[HSE06] CoNi₂Ga in P4/mmm, no. 123 (remark: doubtful): V/N = 11.7 Å³/atom
[SCAN] wurtzite CdO in P63mc: V/N = 16.1 Å³/atom [measured: CdO (Fm-3m): volume = 12.94 Å³/atom (diffraction)]
[PBEsol] Ti₄PdAg in Cmmm, no. 65: V/N = 16.1 Å³/atom
[BEEF-vdW] wurtzite boron arsenide in P6₃mc, no. 186: V/N = 14.0 Å³/atom [measured: BAs (F-43m): volume = 13.63 Å³/atom (diffraction)]
[rVV10] SnSeTe in P-3m1, no. 164: V/N = 29.3 Å³/atom
[PET-MAD-S 1.6 (machine-learned potential)] Cd3Hg3Se5Te in P3m1: V/N = 30.3 Å³/atom
[HSE06+D3(BJ)] Hf₂S₃Te in Pm, no. 6: V/N = 23.4 Å³/atom
[PBEsol] Li₂MgHgF₆ in R3, no. 146, uniaxial strain ∥ [0001]: +1%: V/N = 11.3 Å³/atom
[MS2] CuAu-type InGaAs₂, uniaxial strain ∥ [001]: +1%: V/N = 25.4 Å³/atom
[PET-OMat-S (machine-learned potential)] cubic barium disilicide, biaxial ε∥ = -2.4%, (001) plane: V/N = 25.3 Å³/atom [measured: unstrained BaSi2 (P-3m1): volume = 25.20 Å³/atom (diffraction)]
[r2SCAN] TlInSeBr₆ in I-4, no. 82: V/N = 31.6 Å³/atom
[PET-OMAD-S (machine-learned potential)] AgCuAl₂O₄ in P-6m2, no. 187, biaxial ε∥ = +0.5%, (0001) plane: V/N = 10.5 Å³/atom
[MACE-MPA-0 (machine-learned potential)] Li5Ag in P-62m: V/N = 18.0 Å³/atom
[PBEsol] VRh₂Ir in Ama2, no. 40: V/N = 13.3 Å³/atom
[PBEsol] W₂InSi₃ in P4mm, no. 99: V/N = 14.9 Å³/atom
[PBEsol] SrCu₃S₄ in Cmmm, no. 65: V/N = 21.4 Å³/atom